{"formula": "ErCoSi", "sg": "Pnma", "xc": "PBEsol+DMFT at 600 K with a fixed double counting, paramagnetic", "remark": "4f levels left out; 4f moments left out", "theoretical paramagnetic-phase band gap from dynamical mean-field theory [eV]": 0.0, "m*/m_DFT from DMFT": 1.27, "Sommerfeld constant per formula unit calculated within DMFT [mJ/(mol K²)]": 6.7, "largest equal-time local moment along one axis in DMFT [Bohr magnetons]": 1.43, "max. long-lived local moment mz (DMFT, PM phase) [Bohr magnetons]": 0.20}
{"formula": "As3 Sb1 Te6", "sg": "Cm, #8", "case": "light: sun, lifetime: 1, gap: HSE06, bands: semilocal", "xc": "a photovoltaic cell's simulation (drift-diffusion, with HSE06's gap and AMSET on r2SCAN's bands)", "photovoltaic efficiency η in sunlight [%]": 0.529, "Voc under sunlight [V]": 0.03, "short-circuit current per unit incident power under solar illumination [mA/W]": 565, "solar cell fill factor in sunlight [%]": 29}
{"formula": "monoclinic AlNbO4", "xc": "r2SCAN, Reuss's bound at 300 K", "bulk modulus in the Reuss approximation at T = 300 K from the r2SCAN meta-GGA [GPa]": 187.2}
{"formula": "Hg1 Te4 Zn3", "sg": "Pmn21, #31", "xc": "r²SCAN", "volume per atom [Å³/atom]": 30.1}
{"formula": "Cu12 Ni5 Sr2", "sg": "R-3m, #166", "xc": "r²SCAN", "incompressibility [GPa]": 114}
{"formula": "Cd4TeS3", "sg": "Pmn21", "case": "(010) surface", "xc": "r2SCAN+rVV10", "ionisation energy [eV]": 5.84}
{"formula": "Ca2 O8 V3", "sg": "C2/m, #12", "xc": "HSE", "ΔHf [eV/atom]": -2.86}
{"formula": "Au1 La1", "sg": "Pnma, #62", "xc": "r²SCAN", "incompressibility [GPa]": 72}
{"formula": "CuHg2GaS4", "sg": "I-4", "xc": "HSE", "volume per atom [Å³/atom]": 22.1}
{"formula": "HfTa2N", "sg": "P4/nmm", "xc": "r²SCAN", "incompressibility [GPa]": 225}
{"formula": "Na2 P1 Rb1", "sg": "Pmmn, #59", "xc": "r2SCAN+rVV10", "incompressibility [GPa]": 17}
{"formula": "PdNb3S6", "sg": "P6322", "xc": "r²SCAN", "density [g/cm^3]": 5.28, "E_compound − E_competing phases [meV/atom]": 5, "atomisation energy per atom [eV/atom]": 5.25, "density of states at the Fermi level [per eV per atom]": 0.71}
{"formula": "popovite (Cu5O2(AsO4)2)", "xc": "r²SCAN", "incompressibility [GPa]": 93}
{"formula": "La2 Rh2 Sn1 (11-3) surface", "sg": "C2/c, #15", "xc": "r²SCAN", "work function [eV]": 3.24}
{"formula": "B6 Ba2 Ca1 O12", "sg": "R-3, #148", "xc": "r2SCAN+rVV10", "magnetic moment [μB per atom]": 0.00}
{"formula": "La2 Mo2 O7", "sg": "Pnnm, #58", "xc": "r2SCAN+U", "ΔHf [eV/atom]": -2.85}
{"formula": "3R-AgScO2", "xc": "r2SCAN+rVV10", "incompressibility [GPa]": 141}
{"formula": "Ge1 K3 Te3", "sg": "C2/c, #15", "xc": "r2SCAN+rVV10", "volume per atom [Å³/atom]": 36.7, "experimental value": "volume 37.66 Å³/atom (diffraction)"}
{"formula": "MgAl2GeN4", "sg": "Pmn21", "xc": "HSE", "volume per atom [Å³/atom]": 11.0}
{"formula": "Hg1 Na2 Se2", "sg": "I4/mmm, #139", "xc": "HSE", "theoretical smallest direct gap [eV]": 2.33}
{"formula": "Ni4AlGe3", "sg": "Cm", "xc": "r²SCAN", "ΔHf [eV/atom]": -0.32}
{"formula": "Ni1 O9 P3 Tl1", "sg": "R3, #146", "xc": "r2SCAN+U", "ΔHf [eV/atom]": -2.18}
{"formula": "pyrite-type PdAs2 (110) surface", "xc": "r2SCAN+rVV10", "E_surf [J m⁻²]": 1.34}
{"formula": "Ba2MgO3", "sg": "Fddd", "xc": "r²SCAN", "theoretical band gap Eg [eV]": 2.60}
{"formula": "B2 Fe1 Mn1", "sg": "Amm2, #38", "xc": "r2SCAN+DMFT at 600 K with a fixed double counting", "DMFT magnetic-ion character of the band-edge states (lesser of the two edge values, 0 if there is no gap or a broad band defines it) [%]": 0.00, "mean persistent Fe moment (DMFT) [Bohr magnetons]": 0.97}
{"formula": "Ca2 O6 Sb1 Sc1", "sg": "P21/c, #14", "xc": "the RPA on the bulk modulus (on r2SCAN's orbitals)", "B0 (RPA) [GPa]": 166}
{"formula": "Ca2 F2 S1", "sg": "P-3m1, #164", "xc": "r²SCAN", "modulus of rigidity [GPa]": 43, "modulus of elasticity [GPa]": 108}
{"formula": "Nb1 Ni1", "sg": "R-3m, #166", "xc": "r²SCAN", "ΔHf [eV/atom]": -0.21, "experimental value": "Nb6.5Ni6.5 (alloy, R-3m): formation enthalpy -293.8 kJ/mol (calorimetry)"}
{"formula": "MgGa", "sg": "I41/a", "case": "(110) surface", "xc": "r²SCAN", "E_surf [J m⁻²]": 0.70}
{"formula": "Al3 Mn1", "sg": "I4/mmm, #139", "case": "spin-paired calculation", "xc": "r²SCAN", "ΔHf [eV/atom]": -0.01, "experimental value": "Al3 Mn1 (phase not stated): formation enthalpy -15.3 kcal/mol (298 K)"}
{"formula": "FeB-type HfSi", "sg": "Pnma, #62", "xc": "r²SCAN", "volume per atom [Å³/atom]": 16.9, "experimental value": "volume 16.97 Å³/atom (diffraction)"}
{"formula": "Hf7TiO16", "sg": "P1", "case": "(10-1) surface", "xc": "r²SCAN", "E_surf [J m⁻²]": 1.38}